DFT results

| Formula | Space group | System | Theory | Remark | Result | experiment |
|---|---|---|---|---|---|---|
| RuTa₂CN₂ | Pm | - | PET-OMAD-S (machine-learned potential) | without LO-TO splitting | highest optical phonon frequency at Γ 712 cm^-1 | - |
| strontium copper sulfide (SrCu₃S₄) | Cmmm | - | HSE06 hybrid DFT | - | theoretical energy gap 0.00 eV | - |
| Mg₄SSeTe₂ | P3m1 | - | HSE06 hybrid DFT | - | conduction-band effective mass 0.23 mₑ | - |
| sodium lithium strontium phosphide (Na₂Li₂SrP₂) | R3̄m | - | DFT (PBEsol) | doubtful | average ε∞ 7.660; directionally averaged long-wavelength refractive index 2.768 | - |
| ditantalum nitride | P6₃/mmc | in the unit cell of Re₂N | DFT-LDA | - | electronic DOS in a window of about ±0.2 eV centered on the Fermi energy 0.427 states/eV per atom | - |
| vanadium niobium carbide (VNbC₂) | P6̄m2 | in the unit cell of TaNbC₂ | HSE06 hybrid DFT | - | electronic DOS in a window of about ±0.2 eV centered on the Fermi energy 0.511 states/eV per atom; Fermi velocity averaged over the Fermi surface 4.968 10⁵ m/s | - |
| Nb3B4 | Immm | -2.4% biaxial strain in the (100) plane | r2SCAN meta-GGA | - | maximum distance from Nb to its first-shell neighbors 2.497 Å; lattice strain Δd/d0 of the (100) planes 1.243 % | - |
| intermetallic Fe₃Cu₄Ga | P4/mmm | in the unit cell of Fe₃Co₄Ga | HISS | - | electronic DOS in a window of about ±0.2 eV centered on the Fermi energy 0.251 states/eV per atom; spin polarization around the Fermi energy -24.97 %; largest on-site spin moment 3.419 μ_B | - |
| intermetallic YRh | P6₃/mmc | - | optPBE-vdW | - | cell volume per atom 22.5 Å^3/atom | YRh (Pm-3m): volume = 19.77 Å³/atom (diffraction) |
| barium chromium niobium oxide (Ba₂CrNbO₆) | Fm3̄m | - | MS1 | not the ground state | conduction-band effective mass 0.63 mₑ | - |
| titanium monosilicide | Cmcm | - | DFT (PBEsol) | - | electronic DOS in a window of about ±0.2 eV centered on the Fermi energy 0.377 states/eV per atom; Fermi velocity averaged over the Fermi surface 3.359 10⁵ m/s; G_Hill 97.00 GPa; Young's modulus E in the Hill approximation 240.8 GPa; Poisson's ratio (Voigt–Reuss–Hill average) 0.241; longitudinal sound velocity vl (polycrystalline) 8.088 km/s | TiSi (Pnma): Young's modulus = 264 GPa (polycrystal, nanoindentation at 50 mN) |
| In2Al3As5 | Imm2 | - | DFT (PBEsol) | without LO-TO splitting | highest optical phonon frequency at Γ 350 cm^-1 | - |
| SnPbSSe | R3m | - | r2SCAN meta-GGA | - | length of lattice vector a 4.240 Å; unit cell dimension c 41.59 Å; density 6.724 g/cc; mean nearest-neighbor separation 2.971 Å; minimum first-shell distance around S 2.908 Å; maximum distance from S to its first-shell neighbors 3.017 Å | - |
| ScZr2 | I4/mmm | - | RPA@r²SCAN | - | formation energy from the elements 0.05 eV/atom | - |
| magnesium indium selenide | R3̄m | - | rVV10 | - | cell volume per atom 28.3 Å^3/atom | - |
| 3R-MoS2 | R3m | -1% uniaxial strain along [1-100] | GFN1-xTB (tight binding) | doubtful: it relaxed to a cell whose proportions differ from the given one's by over 8%; without LO-TO splitting | highest optical phonon frequency at Γ 405 cm^-1 | unstrained MoS2 (P63/mmc): highest zone-centre phonon = 470 cm⁻¹ (300 K, infrared reflectivity) |
| InCu | P63/mmc | - | SOGGA | - | lowest zone-centre optic mode frequency (negative when imaginary) 107.7 cm^-1 | - |
| intermetallic RhAgCu₂ | Pmm2 | - | r2SCAN meta-GGA | - | electronic DOS in a window of about ±0.2 eV centered on the Fermi energy 0.756 states/eV per atom; Fermi velocity averaged over the Fermi surface 3.520 10⁵ m/s; direction-averaged Drude plasma frequency 5.292 eV; direction-averaged resistivity scaling figure of merit (ρ0λ) 8.575 10⁻¹⁶ Ω m² | - |
| calcium magnesium telluride (Ca₃MgTe₄) | Pm3̄m | - | r2SCAN meta-GGA | - | orientationally averaged effective hole mass (harmonic average) 0.307 mₑ; maximum zone-centre phonon frequency ω_max of the modelled cell 183.6 cm^-1; mixing enthalpy with respect to Fm3̄m CaTe and Fm3̄m MgTe 37.93 meV per atom | - |
| Cd₆S₅Se | P3̄m1 | - | HSE06 hybrid DFT | without LO-TO splitting | highest optical phonon frequency at Γ 273 cm^-1 | - |
| intermetallic Ru₅Ni | P6̄m2 | at a pressure of 10 GPa | r2SCAN meta-GGA | - | cell volume per atom 12.7 Å^3/atom | - |
| CaSr₃N₂Br₂ | R3̄m | - | DSH | - | theoretical Eg^dir 2.985 eV | - |
| platinum gold antimonide (Pt₆AuSb) | Fm3̄m | - | DFT (PBEsol) | - | cell volume per atom 15.9 Å^3/atom | - |
| intermetallic Ca₂PdZn₃ | R3̄m | - | DFT (PBEsol) | - | electronic DOS in a window of about ±0.2 eV centered on the Fermi energy 0.584 states/eV per atom; G_Hill 30.67 GPa; Young's modulus E in the Hill approximation 80.00 GPa; c11 103.2 GPa; c12 47.87 GPa; c13 47.73 GPa | - |